First-principles data

DFT-HSE06 predicts that Ti5Cu6Al (Immm) (+0.8% biaxial strain in the (010) plane) has a density of states within about 0.4 eV of the Fermi level of 0.453 states/eV per atom, a spin polarisation near the Fermi level of -3.11 % and a largest spin moment on one atom of 1.113 μB. DFT-PBEsol gives AsGaO2S (P4mm) a hole mass (harmonic mean over directions) of 0.545 m_e. r2SCAN+rVV10 gives Sn2PbCaO6 (Pmm2) (remark: doubtful: it includes the strain energy of another functional's geometry) an energy relative to the P4/mmm structure of -15.61 meV/atom. r2SCAN+D3(BJ) predicts that ZnAl5Rh2Y6Ge4 (Amm2) has a volume of 19.3 Å³/atom. DFT-HSE06 predicts that Be4MgTe5 (I-4m2) (remark: doubtful: it includes the strain energy of another functional's geometry) has a formation energy of -0.56 eV/atom. HSE03 predicts that Al4Ga3Ba2Ge (P-4m2) (+4.5% biaxial strain in the (001) plane) has a density of states within about 0.2 eV of the Fermi level of 0.280 states/eV per atom and a mean in-plane stress, positive in tension of 3.906 GPa. DFT-PBEsol gives CuSrTeF (P4/nmm) a lowest optical phonon at the zone centre (negative if imaginary) of 14.87 cm⁻¹, a mean electronic relative permittivity of 6.984 and a long-wavelength refractive index (mean over directions) of 2.643. SevenNet-l3i5 (machine-learned potential) predicts that YVO3 (Pm-3m) has a volume of 11.8 Å³/atom. As measured, YVO3 (Pnma) has a volume of 11.14 Å³/atom (diffraction).